GGA-PBEsol gives the potassium lanthanum ruthenium oxide KLaRu2O6 in I-42m ((001)-plane biaxial strain: +1.5%) (remark: doubtful) a strain energy of 0.682 meV/atom and an average in-plane stress (tensile positive) of 0.716 GPa.
MACE-MPA-0 (machine-learned potential) gives Ni3Cu3Sn2 in Amm2 (+2.4% biaxial strain in the (100) plane, other dimensions held) a strain energy of 12.81 meV/atom and an average in-plane stress (tensile positive) of 5.778 GPa.
MEAM (force field) predicts that fcc Ir in Fm-3m has a V/N of 14 Å³/atom. In experiments on it, the volume is 14.15 Å³/atom (diffraction).
PET-MAD-S 1.6 (machine-learned potential) predicts that Cd2Zn6S7Se in Cm has a Voigt–Reuss–Hill shear modulus of 25.99 GPa, an E_VRH of 69.16 GPa, a Poisson's ratio from the Hill-averaged bulk and shear moduli of 0.330, a polycrystalline longitudinal sound velocity of 4.790 km s⁻¹, a transverse sound velocity vt of the polycrystalline aggregate of 2.411 km s⁻¹ and an elastic Debye temperature θD of 290.1 K.